DFT results

r2SCAN+rVV10 gives LiSr4BiTe3 (space group P4/nmm) a volume of 35 Å³/atom.
DFT (r2SCAN) gives NaPd7 (space group P63/mmc) a volume of 15 Å³/atom.
DFT (r2SCAN) gives HfPd2Pt6 (space group P-31m) a volume of 16 Å³/atom.
r2SCAN+rVV10 gives Rb2ScCuP2 (space group P-4m2) a volume of 25 Å³/atom.
DFT (r2SCAN) predicts that DyHf15C16 (space group Im-3m) has a volume of 13 Å³/atom.
DFT (r2SCAN) predicts that Ge5O8 (space group P21/c) has a volume of 11 Å³/atom.
DFT (r2SCAN) predicts that iron telluride (space group Cmme) has a volume of 27 Å³/atom. When FeTe (P63/mmc) is measured, the volume is 17.67 Å³/atom (diffraction).
DFT (PBEsol) predicts that NbNF2 (space group P3121) has a volume of 16 Å³/atom.
DFT (r2SCAN) gives Cs8Zn11GeS16 (space group P1) (spin polarisation off) a volume of 26 Å³/atom.
DFT (r2SCAN) gives ZrZnGa22As24 (space group I-4m2) a volume of 23 Å³/atom.
DFT (PBEsol) gives Ti6N5 (space group C2/m) a volume of 10 Å³/atom.
DFT (r2SCAN) gives Hf2Zr5B4N4 (space group R3m) (spin polarisation off) a volume of 12 Å³/atom.
DFT (r2SCAN) predicts that Sr2BeZn3P4 (space group P-3m1) has a volume of 20 Å³/atom.
r2SCAN+U predicts that Mg32BeV7O40 (space group P4/m) has a volume of 9 Å³/atom.
DFT (r2SCAN) gives BaSrCu4Te4 (space group P21/m) a volume of 25 Å³/atom.
r2SCAN+rVV10 gives LiAgAl2Se4 (space group I-4) a volume of 24 Å³/atom.
DFT (r2SCAN) gives NaNbSiO5 (space group P21/c) a volume of 12 Å³/atom.
r2SCAN+rVV10 gives Ba2CaBiO6 (space group Fm-3m) a volume of 16 Å³/atom.
DFT (r2SCAN) gives ThZr2Te (space group P42/n) a volume of 26 Å³/atom.
r2SCAN+rVV10 gives LiAl3As2S2 (space group Pmc21) a volume of 21 Å³/atom.
r2SCAN+rVV10 predicts that ordered Mg0.25Cd0.75Te (space group P-43m) has a volume of 34 Å³/atom.
DFT (r2SCAN) predicts that CsSc4B4O2N (space group R3m) has a volume of 12 Å³/atom.
r2SCAN+rVV10 gives Na2Sr4CuZn3AlSi5 (space group R3m) a volume of 23 Å³/atom.
DFT (r2SCAN) gives NiPSe (space group Pbcn) a volume of 18 Å³/atom.